Calculated properties

Ta₃W₂C₅ (Immm), -0.5% equibiaxial strain in (001) by PBE → density of states within about 0.2 eV of the Fermi energy 0.385 states/eV per atom, elastic strain energy 1.127 meV atom⁻¹, mean in-plane stress σ∥ (positive = tensile) -3.399 GPa
ordered Sn₀.₅Ge₀.₅Te (P4/mmm) by r²SCAN → volume per atom 29.6 Å3/atom
ordered SnS₀.₂₅Se₀.₂₅Te₀.₅ (Pm), +0.8% equibiaxial strain in (001) by GW (G0W0 from PBE) → theoretical bandgap 0.93 eV
3C-SiC by LAK (remark: doubtful: it includes the strain energy of another functional's geometry) → energy difference ΔE with respect to the Pmma phase -922.0 meV atom⁻¹
PbGe2SiO8 (P3) by PBE → harmonic mean of the directional hole effective masses 3.324 m_0
1T-HfSe₂ (P3̄m1) by PET-OMat-S+D3(BJ) (machine-learned potential) → volume per atom 24.3 Å3/atom
KCl (Fm3̄m), 3 GPa by rev-vdW-DF2 → volume per atom 27.3 Å3/atom; vs observed: KCl (Fm-3m) at ambient pressure: volume 31.08 Å³/atom (298 K, diffraction)
Hf₂TiS₆, nanosheet, biaxial in-plane strain ε = -0.75% by PBEsol → elastic strain energy 1.540 meV atom⁻¹, mean normal membrane stress (tension positive) -0.772 N/m
CoNiRhAl (I4̄m2) by PW91 → magnetic moment 0.51 μB per atom
In2CuSn (P21/m) by PET-MAD-S 1.6 (machine-learned potential) → lowest Γ-point phonon frequency excluding acoustic modes (imaginary reported as negative) 36.05 cm^-1
MgSnO₃ (R32) by PBE (remark: without LO-TO splitting) → top zone-centre optical mode 601 cm^-1
W₃CrO₁₂ (P4/mmm) by LAK → volume per atom 13.5 Å3/atom
epsilon-FeSi (P2₁3) by r²SCAN → theoretical bandgap 0.32 eV; vs observed: band gap 0.04 eV (approximate, correlated semiconductor, low-temperature gap)
ordered Sc₀.₈₇₅Al₀.₁₂₅N (C2/m) by PET-OMat-S (machine-learned potential) → volume per atom 11.2 Å3/atom
ordered Hf₀.₅Ti₀.₅S₂, nanosheet by PBEsol → electron affinity (EA) 5.69 eV
B2 RuAl, at the lattice parameters of RuGa by PBE → bulk modulus B0 183 GPa; vs observed: unstrained RuAl (Pm-3m): bulk modulus 208 GPa (polycrystal, experimental column of Table 8)
CoPtGeSi (P2₁) by PET-OMat-S (machine-learned potential) → lowest Γ-point phonon frequency excluding acoustic modes (imaginary reported as negative) 79.55 cm^-1
monoclinic ZrO₂ by r²SCAN → theoretical smallest valence-to-conduction band gap at the same k-point 4.197 eV; vs observed: smallest direct gap 5.3 eV (monoclinic, electron energy loss spectroscopy)
ordered MnS₀.₅Te₀.₅ (R3̄m) by r²SCAN (remark: not the ground state) → density of states within about 0.2 eV of the Fermi energy 0.412 states/eV per atom, average Fermi velocity 4.554 10⁵ m/s, near-EF spin polarization -3.94 %, maximum atom-resolved spin moment 4.325 μB
KCuVO₃ (C2/c) by PBE+U → cell parameter a 6.078 Å, b lattice parameter 12.27 Å, lattice parameter c 5.464 Å, angle between the a and c axes of the conventional cell 103.4 degrees
cubic perovskite RbMnF3 (Pm-3m), on the lattice of KMnF3 by LDA+U → maximum atom-resolved spin moment 4.615 μB
ordered MnS₀.₅Se₀.₅ (R3̄m), +3.6% equibiaxial strain in (112̄0) by PBEsol (remark: not the ground state) → density of states within about 0.2 eV of the Fermi energy 0.581 states/eV per atom, average Fermi velocity 4.683 10⁵ m/s, near-EF spin polarization -13.81 %, maximum atom-resolved spin moment 3.855 μB, elastic strain energy 15.26 meV atom⁻¹, mean in-plane stress σ∥ (positive = tensile) 4.140 GPa
α-Fe, +2.25% strain along the [110] axis, no transverse cell relaxation by PET-OMat-S (machine-learned potential) → elastic strain energy 4.272 meV atom⁻¹, uniaxial stress (tension positive) 5.229 GPa
ordered Mg₀.₆Zn₀.₄O (R3̄m) by LDA → harmonic mean of the directional hole effective masses 1.161 m_0